Calculated properties

1. CoPd7 in Fm-3m: r2SCAN calculated band gap 0.00 eV
2. NiIrZr$_{2}$ in Amm2: LDA calculated band gap 0.00 eV
3. AuO in P2$_{1}$/c: B3LYP calculated band gap 1.33 eV
4. TaSr$_{2}$NO$_{3}$ in Immm: RS-DDH calculated band gap 1.83 eV
5. Na4ZnSb2 in R-3m: HSE06 calculated band gap 1.32 eV
6. NbV$_{5}$Ta in P-1, pressure: 10 GPa: HSE06 calculated band gap 0.00 eV
7. CSe2 in Pbcn: r2SCAN calculated band gap 2.54 eV
8. wolframite-type TaGaO$_{4}$, under biaxial strain of +2% in the (010) plane: HSE06 calculated band gap 4.96 eV; vs experiment: unstrained TaGaO4 (P2/c): band gap = 4.61 eV (powder, diffuse reflectance)
9. AlCo$_{2}$Si$_{2}$ in P-3m1, under biaxial strain of -2% in the (0001) plane: HSE06 calculated band gap 0.00 eV
10. Ni$_{4}$PtCo$_{3}$ in Cm: HSE06 calculated band gap 0.00 eV
11. GeTe2 in I4/mcm: LDA calculated band gap 0.00 eV; vs experiment: GeTe2 (phase not stated): optical gap = 0.84 eV (film, annealed at 80 °C, partly crystallised, Tauc plot)
12. Co$_{2}$La$_{2}$SiGeP$_{2}$ in P2$_{1}$/m, collinear AFM, moments changing sign from one (010) plane to the next: HISS calculated band gap 0.00 eV
13. SnSr$_{2}$S$_{3}$ in C2/c: HSE06 calculated band gap 2.52 eV
14. Ru$_{4}$AgIr$_{2}$ in Imm2, pressure: 2 GPa: LDA calculated band gap 0.00 eV
15. BiNa$_{2}$Rb in Pmmn: WC calculated band gap 0.00 eV
16. Cr3P2 in P4/mbm: TM calculated band gap 0.00 eV